Calculated properties

| compound | space group | case | theory | result | observed |
|---|---|---|---|---|---|
| CuMnF4 | Pmc21 | - | r²SCAN+rVV10 | volumetric mass density 5.10 g/cm³; decomposition energy (negative if stable) 136 meV atom⁻¹; crystal binding energy relative to isolated atoms 4.12 eV per atom | - |
| LiTlCu2S2 | P4/nmm | - | r²SCAN | volume 18.0 Å3/atom | - |
| Sr2MgH6 | Fm-3m | - | r²SCANh | net magnetization 0.00 μ_B/atom | - |
| sulphur trioxide | Ama2 | - | HSE | calculated band gap 6.62 eV | - |
| Mg4TeSe2S | I-42m | - | a fit to the RPA's screening (on r²SCAN's bands) | range-separation parameter of the model dielectric function 1.14 Å⁻¹ | - |
| K2TlVS4 | I-42m | - | DD-r²SCANH with spin-orbit coupling | offset of the lowest direct gap above the band gap computed with DD-r²SCANH 0.08 eV | - |
| Li2CN2 | I4/mmm | - | r²SCAN | formation enthalpy -0.77 eV per atom | - |
| Fe2Zn | Fd-3m | - | r²SCAN | net magnetization 1.70 μ_B/atom | - |
| YThMn4 | F-43m | - | r²SCAN | net magnetization 0.00 μ_B/atom | - |
| Hf3Cu4Si4 | Immm | - | r²SCAN | formation enthalpy -0.54 eV per atom | - |
| Mg16ZrAl12 | I-43m | - | r²SCAN | net magnetization 0.00 μ_B/atom | - |
| Li4MgAs2 | R3m | - | r²SCAN | volume 16.5 Å3/atom | - |
| Mo2P3 | P-6m2 | - | r²SCAN | occupied Mo d-band center -3.48 eV | - |
| EuSO4 | I-42m | - | r²SCANh | energy gap at the r²SCANh level 2.74 eV; r²SCANh direct–fundamental gap difference 0.06 eV | - |
| Sr2La2Fe4O11 | Amm2 | - | r²SCAN | volumetric mass density 5.92 g/cm³; decomposition energy (negative if stable) 27 meV atom⁻¹; crystal binding energy relative to isolated atoms 5.80 eV per atom | - |
| CsPaSe3 | P63/mmc | element: Cs | PBEsol, harmonic | minimum PBEsol ω_opt at Γ (< 0 if imaginary) 7 cm^-1; PBEsol maximum zone-center phonon frequency without the nonanalytic term 270 cm^-1; min ω_ph(q) over cell-doubling q (PBEsol, < 0 if imaginary) 11 cm^-1; PBEsol minimum phonon frequency ω_min (negative if imaginary, otherwise set to 0) 0 cm^-1; ω_max (PBEsol phonons) 270 cm^-1; ⟨ω_ph⟩ from PBEsol 97 cm^-1 | - |
| Ca5H | R-3m | - | r²SCAN+rVV10 | volume 33.7 Å3/atom | - |
| Co2AsO3(AsO4) | P1 | - | r²SCAN+U | volume 13.2 Å3/atom | Co2AsO3(AsO4) (P-1): volume 11.81 Å³/atom (295 K, diffraction) |
| P3N3Br3F3 | Cmc21 | - | r²SCAN+D4 | calculated minimum direct band gap 5.09 eV | - |
| Li2NiCu3 | R-3m | - | r²SCAN | net magnetization 0.00 μ_B/atom | - |
| cobalt tetrafluoride | I4/m | - | r²SCAN+U | maximum local magnetic moment 3.23 μ_B; saturation magnetisation μ_0M_s 0.00 T; magnetic energy difference ΔE = E_other − E_FM (lowest-energy other order) -171 meV per magnetic atom | - |
| Li5Be2N3 | P-1 | - | r²SCAN | net magnetization 0.00 μ_B/atom | - |
| PbCl2·2H2O | P1 | treated as non-magnetic | r²SCAN+rVV10 | volumetric mass density 3.56 g/cm³; crystal binding energy relative to isolated atoms 3.48 eV per atom | - |
| Ag5In2O6 | P-31m | - | r²SCAN | net magnetization 0.00 μ_B/atom | - |
| zabuyelite (lithium carbonate) | C2/c | - | DD-RSH-CAM | calculated E_g^dir − E_g (DD-RSH-CAM) 0.12 eV | - |
| Na2CrMoS4 | P2/c | - | r²SCAN | formation enthalpy -1.13 eV per atom | - |
| CaTcO3 | Pnma | - | r²SCAN | volume 11.6 Å3/atom | volume 11.56 Å³/atom (293 K, diffraction) |
| U2WC3 | R-3m | - | r²SCAN | volumetric mass density 14.76 g/cm³; crystal binding energy relative to isolated atoms 7.22 eV per atom; electronic DOS g(E_F) 0.641 per eV per atom | - |
| B3O3N | R32 | - | HSE | calculated band gap 5.94 eV | - |
| TaMnBe | Cmcm | - | r²SCAN | formation enthalpy -0.15 eV per atom | - |
| La3Mn2NbO9 | P321 | - | r²SCAN+U | formation enthalpy -3.14 eV per atom | - |
| barium nickel fluoride | Cmc21 | - | r²SCAN, at 0 K, by one route | spontaneous polarization P_s 7.1 μC/cm2 | spontaneous polarisation 6.7 μC/cm² |